Computed values

Within DFT-PBE, VP₂O₇ in No. 4 is found to have a maximum atom-resolved spin moment of 0.792 μ_B.
Within DFT (r2SCAN), Sr₂CrVO₆ in No. 225 is found to have a maximum atom-resolved spin moment of 2.640 μ_B.
Bi₄CrCo₃O₁₂ in No. 146 was studied in DFT (r2SCAN), where its maximum atom-resolved spin moment equals 2.870 μ_B.
V₂RhMoO₈ in No. 12 was studied in PBE+U, where its maximum atom-resolved spin moment equals 1.670 μ_B.
V₆Ga₂Si₃ in No. 72 was studied in DFT-PBE, where its maximum atom-resolved spin moment equals 0.000 μ_B.
Bi₂FeAlO₆ in No. 146 (+2.25% shear strain between [1-100] and [0001]) was studied in DFT-PBEsol, where its maximum atom-resolved spin moment equals 3.949 μ_B, its E_strain equals 0.869 meV per atom and its stress in shear equals 1.069 GPa.
Within DFT (r2SCAN), VMoSTe₃ in No. 156 is found to have a maximum atom-resolved spin moment of 1.188 μ_B.
KCdFeF₆ in No. 74 was studied in PBE+U, where its maximum atom-resolved spin moment equals 4.410 μ_B.
Within vdW-DF, NaFeO2 in C2/m is found to have a maximum atom-resolved spin moment of 3.865 μ_B. As measured, NaFeO2 (β, Pna21) has an ordered moment of 4.2 μB (for Fe, 290 K).
Within hybrid DFT (HSE06), Bi₂MnAlO₆ in No. 123 (at 8 GPa) is found to have a maximum atom-resolved spin moment of 3.233 μ_B.
Within DFT-PBE, Pt₇Rh₃ in No. 156 (remark: doubtful) is found to have a maximum atom-resolved spin moment of 0.041 μ_B.
Within PBE+D2, MnNiCl₂I₂ in No. 8 (+2.4% uniaxial strain along [001]) is found to have a maximum atom-resolved spin moment of 4.296 μ_B.
Cs4CrPtF12 in R-3m was studied in DFT (r2SCAN), where its maximum atom-resolved spin moment equals 1.683 μ_B.
Within DFT (r2SCAN), Ba₄FeTaO₈ in No. 65 is found to have a maximum atom-resolved spin moment of 4.120 μ_B.
Pb₂FeTaO₆ in No. 225 (spins alternating (111) planes) was studied in hybrid DFT (HSE06), where its maximum atom-resolved spin moment equals 4.073 μ_B. Experiment gives Pb2FeTaO6 (alloy, R3m) an ordered moment of 3.08 μB (for Fe, 10 K, neutron powder diffraction).
Within PBE+U, NiZnCr₃O₈ in No. 36 is found to have a maximum atom-resolved spin moment of 2.280 μ_B.
Sc₅NiN₆ in No. 164 was studied in AM05, where its maximum atom-resolved spin moment equals 0.545 μ_B.
Within DFT-PBEsol, 4H-BaMnO₃ (remark: not the ground state) is found to have a maximum atom-resolved spin moment of 2.388 μ_B. When BaMnO3 (P63cm) is measured, the ordered moment is 1.31 μB (for Mn, at 1.7 K, by neutron diffraction, on a powder).
Within LAK, LiNbO3-type InFeO₃ (remark: not the ground state) is found to have a maximum atom-resolved spin moment of 4.175 μ_B.
Within PBE+U, Ni₄ZnO₅ in No. 12 is found to have a maximum atom-resolved spin moment of 1.750 μ_B.
Within DFT (r2SCAN), Li₆MnV₂F₁₈ in No. 1 is found to have a maximum atom-resolved spin moment of 2.820 μ_B.
Within DFT (r2SCAN), Sr₃FeO₄F in No. 140 is found to have a maximum atom-resolved spin moment of 3.920 μ_B.
Within DFT-PBEsol, MgFeF4 in Cmmm (-0.75% uniaxial strain along [001]) is found to have a maximum atom-resolved spin moment of 3.576 μ_B, an E_strain of 0.324 meV per atom and a uniaxial stress σ (positive in tension) of -0.680 GPa.
Within mBJ, AuAlCr₄S₈ in No. 216 (spins alternating (001) planes) is found to have a maximum atom-resolved spin moment of 2.718 μ_B.
Within r2SCAN+rVV10, Bi₂CrIrO₆ in No. 99 is found to have a maximum atom-resolved spin moment of 2.759 μ_B.
Within optB86b-vdW, HfVTi₂O₈ in No. 35 (+0.5% biaxial strain in the (100) plane) is found to have a maximum atom-resolved spin moment of 0.899 μ_B.
Within DFT (r2SCAN), Rb₂NaVO₄ in No. 11 is found to have a maximum atom-resolved spin moment of 0.000 μ_B.
KMnF3 in P4/mmm was studied in optB88-vdW, where its maximum atom-resolved spin moment equals 4.524 μ_B. As measured, KMnF3 (Pnma) has an ordered moment of 4.8 μB (for Mn, give or take 0.2, at 10 K, by neutron diffraction, on a powder).
CsMnI₃ in No. 194 was studied in r2SCAN+rVV10, where its maximum atom-resolved spin moment equals 4.453 μ_B. Measurements on it find an ordered moment of 3.7 μB (for Mn, at a low temperature, by neutron scattering).
A sheet of SnV2S6 (on the lattice of SnPt2S6) was studied in WC, where its maximum atom-resolved spin moment equals 0.640 μ_B.
Within DFT-PBE, Mo₃Cr₃C₄ in No. 38 is found to have a maximum atom-resolved spin moment of 0.810 μ_B.
CsMnTlO₃ in No. 63 was studied in DFT (r2SCAN), where its maximum atom-resolved spin moment equals 2.710 μ_B.